First-principles data

At the SevenNet-0 (machine-learned potential) level, Hf3TaNi2 intermetallic (space group Fmm2) shows an atomic volume of 17.3 Å³ per atom.
At the r²SCAN level, Nb6PtAl intermetallic (space group Pm-3) shows an atomic volume of 17.3 Å³ per atom.
Experimentally, unstrained Pd (Fm-3m) has a volume of 14.75 Å³/atom (diffraction). At the r²SCAN level, Pd (space group Fm-3m) (+1.6% uniaxial strain along [111]) shows an atomic volume of 15.0 Å³ per atom.
Measurements on ScPtSn (P-62c) find a volume of 19.13 Å³/atom (diffraction). According to MS2, ScPtSn (space group F-43m) has an atomic volume of 21.4 Å³ per atom.
According to TM, ordered Sc0.5Ga0.5N (space group P1) has an atomic volume of 13.0 Å³ per atom.
Experimentally, VPd3 (I4/mmm) has a volume of 14.34 Å³/atom (diffraction). At the r²SCAN level, TiAl3-type VPd3 shows an atomic volume of 14.5 Å³ per atom.
At the PBEsol level, Mn2Fe3 (space group Fmmm) (at 12 GPa) shows an atomic volume of 10.3 Å³ per atom.
At the SevenNet-0 (machine-learned potential) level, the strontium calcium titanium oxide SrCaTi2O6 (space group Pmc2_1) shows an atomic volume of 12.0 Å³ per atom.
According to LDA, SrTe2O6 (space group R3) has an atomic volume of 14.2 Å³ per atom.
According to r²SCAN+SOC, Mg2Y2ZnAu3 intermetallic (space group I4mm) has an atomic volume of 20.2 Å³ per atom.
According to MACE-MPA-0+D3(BJ) (machine-learned potential), HfZr2S3Se3 (space group P3m1) has an atomic volume of 23.1 Å³ per atom.
According to MACE-MPA-0 (machine-learned potential), LuSb2O4Cl (space group P4/mmm) (+1.6% biaxial strain parallel to (100)) has an atomic volume of 15.5 Å³ per atom.